Computed values

We ran HSE12s+SOC on monoclinic In$_{2}$BBi$_{3}$ (Cm, no. 8) and found that its mean atomic volume is 26.7 Å^3/atom.
We ran PET-MAD-S 1.6 (machine-learned potential) on orthorhombic HfS$_{2}$ (Pbca, no. 61) and found that its mean atomic volume is 19.5 Å^3/atom.
We ran vdW-DF3-opt2 on rhombohedral BaCuZnAl (R3m, no. 160) and found that its mean atomic volume is 23.4 Å^3/atom.
We ran DFT-r2SCAN on TiSi2C3 (P3m1) (at 10 GPa) and found that its mean atomic volume is 10.7 Å^3/atom.
We ran DFT-r2SCAN on orthorhombic GaAl$_{3}$N$_{3}$As (Amm2, no. 38) and found that its mean atomic volume is 13.2 Å^3/atom.
We ran DFT-PBEsol on orthorhombic CdHg$_{2}$Zn$_{3}$S$_{6}$ (Pmm2, no. 25) and found that its mean atomic volume is 22.0 Å^3/atom.
We ran DFT-r2SCAN on trigonal Nb$_{2}$C (P$\bar{3}$m1, no. 164) (+1.6% biaxial strain in the (10-10) plane) and found that its mean atomic volume is 14.4 Å^3/atom.
When Cu6In2N (Fm-3m) is calculated with DFT-r2SCAN, the mean atomic volume is 13.3 Å^3/atom.
When Sr3Sc4O9 (R-3m) is calculated with DFT-HSE06, the mean atomic volume is 13.7 Å^3/atom.
We ran Tersoff (force field) on monoclinic Si (C2/m, no. 12) and found that its mean atomic volume is 21.1 Å^3/atom. Experiment gives Si (Fd-3m) a volume of 20.02 Å³/atom (298 K, diffraction).
When CaIn4Sb2 (R-3m) is calculated with PET-OMAD-S (machine-learned potential), the mean atomic volume is 26.8 Å^3/atom.
We ran mBEEF on cubic W (Pm$\bar{3}$n, no. 223) (-0.75% biaxial strain in the (001) plane) and found that its mean atomic volume is 15.5 Å^3/atom. As measured, unstrained W (Pm-3n) has a volume of 16.42 Å³/atom (diffraction).
When tetragonal HfTi$_{2}$Al$_{4}$ (I4/mmm, no. 139) is calculated with TM, the mean atomic volume is 16.7 Å^3/atom.
When tetragonal Mo$_{3}$Ru$_{2}$Cu$_{3}$ (P$\bar{4}$m2, no. 115) is calculated with DFT-r2SCAN, the mean atomic volume is 13.7 Å^3/atom.
When tetragonal Na$_{2}$CdGeSe$_{4}$ (I$\bar{4}$2m, no. 121) is calculated with DFT-PBEsol, the mean atomic volume is 23.5 Å^3/atom.
We ran DFT (LDA) on pyrite-type SiO2 (Pa-3) and found that its mean atomic volume is 7.3 Å^3/atom. Experiment gives SiO2 (P3121) a volume of 12.58 Å³/atom (diffraction).
When HfIrAu2 (P4/mmm) is calculated with vdW-DF3-opt2, the mean atomic volume is 16.9 Å^3/atom.
We ran MS2 on cubic Ta$_{3}$Rh (Pm$\bar{3}$n, no. 223) and found that its mean atomic volume is 16.7 Å^3/atom.
When cubic ScZrRuPt (F$\bar{4}$3m, no. 216) is calculated with DFT-HSE06, the mean atomic volume is 17.4 Å^3/atom.
When orthorhombic Ca$_{2}$SnTe$_{3}$ (Immm, no. 71) is calculated with DFT-PBEsol, the mean atomic volume is 31.5 Å^3/atom.
We ran DFT-PBEsol on monoclinic Cd$_{5}$MgS$_{6}$ (C2/m, no. 12) and found that its mean atomic volume is 19.3 Å^3/atom.
We ran MS-B86bl on trigonal BaCaLi$_{2}$Zn$_{2}$ (P$\bar{3}$m1, no. 164) and found that its mean atomic volume is 28.6 Å^3/atom.
When cubic PtGeTe (P2$_{1}$3, no. 198) is calculated with PET-MAD-S 1.6 (machine-learned potential), the mean atomic volume is 20.8 Å^3/atom.
We ran r2SCAN+D3(BJ) on rhombohedral Te$_{2}$P$_{2}$S (R$\bar{3}$m, no. 166) and found that its mean atomic volume is 23.1 Å^3/atom.
We ran vdW-DF3-opt2 on Zr4CuRh (P4/mmm) and found that its mean atomic volume is 19.1 Å^3/atom.
When ZrTi2Ag (P4/mmm) is calculated with DFT-r2SCAN, the mean atomic volume is 18.7 Å^3/atom.
We ran DFT-r2SCAN on cubic TaFeNiAl (F$\bar{4}$3m, no. 216) and found that its mean atomic volume is 13.2 Å^3/atom.
When hexagonal CsSe (P$\bar{6}$m2, no. 187) is calculated with PET-MAD-S 1.6 (machine-learned potential), the mean atomic volume is 44.0 Å^3/atom.
We ran SOGGA11 on trigonal Cd$_{3}$HgSTe$_{3}$ (P3m1, no. 156) (-1% uniaxial strain along [11-20]) and found that its mean atomic volume is 35.4 Å^3/atom.
When cuprite Cu$_{2}$O (+2.25% uniaxial strain along [111]) is calculated with optB88-vdW, the mean atomic volume is 13.2 Å^3/atom. When unstrained Cu2O (Pn-3m) is measured, the volume is 12.97 Å³/atom (diffraction).
We ran DFT-PBEsol on monoclinic InAl$_{3}$P$_{2}$As$_{2}$ (Cm, no. 8) and found that its mean atomic volume is 22.8 Å^3/atom.
When orthorhombic CsCuCdS$_{2}$ (Cmme, no. 67) is calculated with BEEF-vdW, the mean atomic volume is 29.2 Å^3/atom.